In2NP in No. 156, -0.8% (10-10) biaxial strain by DFT (r2SCAN) → cell volume per atom 20.2 Å^3/atom
rock-salt lanthanum monotelluride in No. 225 by PET-MAD-S 1.6 (machine-learned potential) → cell volume per atom 33.6 Å^3/atom; vs experiment: volume = 33.32 Å³/atom (diffraction)